Compound, Space group, System, Theory, V/N [Å^3/atom], expt.
ordered Cd0.25Hg0.75S0.75Se0.25, Amm2, -, r²SCAN, 26.7, -
TiNbRu4IrAl3, Amm2, -0.75% biaxial strain in the (100) plane, r²SCAN, 14.0, -
Mg3Zn4S3Se4, Imm2, -1.5% biaxial strain in the (001) plane, vdW-DF-cx, 23.2, -
zinc-blende ZnS, F-43m, -, AM05, 19.3, volume = 20.51 Å³/atom (diffraction)